DFT results

GFN1-xTB (tight binding) run on C (Fd-3m, no. 227) (remark: without LO-TO splitting) finished: highest-frequency Γ mode without LO–TO splitting = 1320 cm-1 [experiment: highest zone-centre phonon 1332 cm⁻¹ (diamond, single crystal, T2g, Raman)]
DFT (PBEsol) run on MnFeCr₄S₈ (F-43m, no. 216) (remark: not the ground state) finished: formation enthalpy = -0.6 eV/atom
DFT (PBE) run on SnFeGe (Ima2, no. 46), ↑↓↑↓ spin stacking of (100) planes (remark: doubtful: it includes the strain energy of another functional's geometry) finished: relative energy vs. the run started from ferromagnetic order = 197.9 meV per Fe atom
DFT (PBE) run on CoNiSi2 (Pmn21) finished: distance from Co to its farthest first-shell neighbor = 2.745 Å
DFT (PBE) run on BaCaOS (R3m, no. 160) finished: V/N = 23 Å3/atom
DFT (PBE) run on HgZnSTe (R3m, no. 160), +1% strain applied along the [11-20] axis finished: strain energy E_s = 0.184 meV per atom, applied uniaxial stress (σ > 0 for tension) = 0.298 GPa
PBE0 run on Ge2SnN4 (R3m) finished: calculated minimum vertical band gap = 2.654 eV
DFT (PBEsol) run on SrAu₂S₄ (I4₁/a, no. 88) finished: hole conductivity effective mass (directional harmonic mean) = 1.635 mₑ
SevenNet-0 (machine-learned potential) run on ZrSiC₂ (P3m1, no. 156) (remark: doubtful: the cell is unstable against strain in DFT) finished: compression modulus = 198 GPa
DFT (PBE) run on Ta₅NbN₆ (Cm, no. 8), -2% strain applied along the [010] axis (remark: doubtful) finished: density of electronic states g(E) within roughly 0.4 eV on either side of the Fermi level = 0.113 states/eV per atom
DFT-LDA run on GeBiSbSe₄, freestanding sheet, ε_biax = -1.2% in plane (remark: doubtful) finished: electron affinity χ = 5.6 eV
DFT (PBEsol) run on GdMn2AlAs (I4mm) finished: net spin moment = 2.2 μB per atom
PET-OMAD-S (machine-learned potential) run on GaAlPSb (Pmm2, no. 25) finished: V/N = 24 Å3/atom
HSE06@PBE run on Ge₄NH₄Cl, freestanding sheet (remark: doubtful) finished: electron affinity χ = 3.0 eV
DFT (PBE) run on LuS (F-43m, no. 216) finished: compression modulus = 67 GPa
revPBE run on SiO2 (P6222) finished: V/N = 14 Å3/atom [experiment: volume 13.23 Å³/atom (diffraction)]
DFT (PBE) run on MgSn₅O₆ (P3m1, no. 156) (remark: doubtful) finished: electron band mass = 0.73 mₑ
DFT (PBE) run on VCrMo2N4 (P-3m1) (remark: doubtful) finished: V/N = 9 Å3/atom
PBEsol+U run on BaCaCr2O6 (P4/mmm), no spin (remark: doubtful: it includes the strain energy of another functional's geometry) finished: energy difference ΔE relative to the ferromagnetically initialised solution = 989.6 meV per Cr atom
DFT (PBEsol) run on Pb₃C₂Ge (P3m1, no. 156), +4.5% strain applied along the [0001] axis finished: mean strain normal to the load axis = -1.545 %
DFT (PBE) run on InGaAlAs3 (Cm) finished: hole conductivity effective mass (directional harmonic mean) = 0.098 mₑ
MACE-MPA-0 (machine-learned potential) run on columbite TiO₂, +0.5% strain applied along the [001] axis finished: strain energy E_s = 0.206 meV per atom, applied uniaxial stress (σ > 0 for tension) = 1.223 GPa
SevenNet-l3i5 (machine-learned potential) run on ZrO₂ (P4₂/nmc, no. 137) finished: V/N = 12 Å3/atom [experiment: volume 11.16 Å³/atom (diffraction)]
r2SCAN+rVV10 run on Cr2ZrCN2 (I4mm) finished: net spin moment = 0.9 μB per atom
DFT (PBEsol) run on ordered Ni₂Ge₀.₇₅Si₀.₂₅ (Imm2, no. 44), 3 GPa finished: distance from Ni to its farthest first-shell neighbor = 2.637 Å, volume change = -1.407 %
DFT (PBE) run on rock-salt ScN (Fm-3m), +2% biaxial strain in the (111) plane finished: strain energy E_s = 12.61 meV per atom, average in-plane stress (tensile positive) = 8.725 GPa
DFT (PBEsol) run on CdMnTe₂ (P-3m1, no. 164) (remark: not the ground state) finished: density of electronic states g(E) within roughly 0.2 eV on either side of the Fermi level = 0.458 states/eV per atom, average v_F = 3.805 10⁵ m/s, spin polarisation of the electronic states near the Fermi level = -7.34 %, maximum atom-resolved spin moment = 3.978 μB
DFT (PBEsol) run on Bh-ordered CoPt, lattice parameters set to CoAg values finished: density of electronic states g(E) within roughly 0.2 eV on either side of the Fermi level = 1.050 states/eV per atom, average v_F = 3.759 10⁵ m/s, spin polarisation of the electronic states near the Fermi level = -64.36 %, maximum atom-resolved spin moment = 1.986 μB [experiment: unstrained CoPt (CuAuI type, P4/mmm): ordered moment 1.6 μB (for Co, atomically ordered)]
r2SCAN+rVV10 run on ordered W₀.₅Mo₀.₅N (P3m1, no. 156) finished: density of electronic states g(E) within roughly 0.2 eV on either side of the Fermi level = 0.616 states/eV per atom
MACE-MPA-0 (machine-learned potential) run on RbNbNCl (P-6m2, no. 187) finished: formation enthalpy = -0.4 eV/atom
HSE06@PBE run on w-BAs, under biaxial strain of +1.2% in the (0001) plane finished: calculated minimum vertical band gap = 2.688 eV [experiment: unstrained BAs (zinc blende, F-43m): smallest direct gap 4.12 eV (300 K, spectroscopic ellipsometry)]
DFT (r2SCAN) run on Sc₃GaAs₄ (P3m1, no. 156) (remark: without LO-TO splitting) finished: highest-frequency Γ mode without LO–TO splitting = 277 cm-1